First-principles data

According to DFT (PBEsol), MgZnTe2 (space group Cm, no. 8) has a density of 4.691 g/cm³, a mean distance to the nearest neighbour of 2.669 Å, a lattice constant a of 16.29 Å, a lattice constant b of 4.396 Å, a lattice constant c of 7.682 Å and a β of the conventional cell of 117.4 °.
According to LAK, KScTi2O6 (space group Pmm2) (remark: doubtful: it includes the strain energy of another functional's geometry) has a formation energy of -3.29 eV/atom.
At the PBE0 level, Mg3Al2N4 (space group C2/c, no. 15) (-3% uniaxial strain along [001]) shows a calculated band gap of 4.72 eV.
According to WC, an ultrathin sheet of HfSe3 has an electron affinity of 5.17 eV.
According to HSE06@PBE, CdZnSSe (space group P3m1, no. 156) has a calculated smallest direct gap of 1.539 eV. In the lab, Cd0.5Zn0.5S0.5Se0.5 (wurtzite, P63mc) shows a band gap of 2.43 eV (film, 300 K, optical transmission).
According to PW91, HfTaN2 (space group P-6m2) (at 8 GPa) has a density of states within about 0.2 eV of the Fermi level of 0.312 states/eV per atom and a mean Fermi velocity of 5.030 10⁵ m/s.
At the DFT (PBEsol) level, HfSe (space group P-6m2, no. 187) shows a volume of 18.8 Å³/atom.
According to MACE-MPA-0 (machine-learned potential), Zn6S2Se3Te (space group P3m1, no. 156) (+3% shear strain between [0001] and [1-100]) has an energy relative to the unstrained cell of 1.306 meV/atom and a shear stress of 0.594 GPa.
At the DFT (PBEsol) level, PbZr3O4F6 (space group Fm-3m) (at 12 GPa) shows a hole mass (harmonic mean over directions) of 0.808 m_e.
According to MACE-MPA-0 (machine-learned potential), ScBiO2Te (space group I4mm, no. 107) has a bulk modulus of 79 GPa.
At the r²SCAN+SOC level, AgCuSn (space group I4mm) (at 16 GPa) shows a density of states within about 0.2 eV of the Fermi level of 0.235 states/eV per atom and a mean Fermi velocity of 11.17 10⁵ m/s.
According to SCAN, simple cubic Ge has a bulk modulus of 79 GPa. In experiments on Ge (diamond, Fd-3m), the bulk modulus is 75 GPa (single crystal, adiabatic).
According to DFT (PBE), Ti2NF2Cl (space group Pmmm, no. 47) (-1% uniaxial strain along [010]) has a density of states within about 0.2 eV of the Fermi level of 0.434 states/eV per atom.
At the DFT (PBEsol) level, CoNi4Cu5 (space group P-6m2, no. 187) (+3% biaxial strain in the (0001) plane) shows a volume of 11.3 Å³/atom.
According to DFT-LDA, Pt5SbSi (space group P4/mmm, no. 123) has a volume of 15.7 Å³/atom.
At the DFT (PBE) level, Sr2HfNbO6 (space group P4/mmm) shows a lattice constant a of 4.105 Å, a lattice constant c of 8.224 Å, a density of 6.503 g/cm³ and a mean distance to the nearest neighbour of 2.212 Å.
According to SevenNet-0 (machine-learned potential), Mo6PtAl (space group Pm-3, no. 200) (-1% uniaxial strain along [001]) has a volume of 15.6 Å³/atom.
According to DFT (PBEsol), a sheet of CrGeTe3 (-1.2% biaxial strain in its plane) has a mean distance to the nearest neighbour of 2.574 Å, a height between the outermost atoms of 3.448 Å, a shortest distance from Te to its first shell of neighbours of 2.588 Å and a longest distance from Te to its first shell of neighbours of 2.719 Å.
At the DFT (PBEsol) level, gamma-TiAl shows a formation energy of -0.41 eV/atom. As measured, it has a formation enthalpy of -72.7 kJ/mol.
According to PBE+D3(BJ), AlB5P6 (space group Amm2, no. 38) (at 1 GPa) has a volume of 15.8 Å³/atom.
At the WC level, CdAlS2Cl (space group P2/m, no. 10) shows a calculated band gap of 1.32 eV.
According to PW91, BaB2SnO6 (space group R-3, no. 148) has a formation energy of -2.50 eV/atom.
At the DFT-LDA level, NbMnCoAl (space group F-43m, no. 216) (-1% biaxial strain in the (001) plane) shows a volume of 12.3 Å³/atom.
At the rev-vdW-DF2 level, tetragonal PbTiO3 shows a density of 7.852 g/cm³, a mean distance to the nearest neighbour of 2.012 Å, a lattice constant a of 3.900 Å, a lattice constant c of 4.215 Å and a mean distance from the Ti site to its first shell of neighbours of 1.784 Å. Experimentally, PbTiO3 (P4mm) has a density of 7.9 g/cm³ (single crystal) and a = 3.902, c = 4.156 Å (tetragonal perovskite, single crystal, 298 K, neutron diffraction).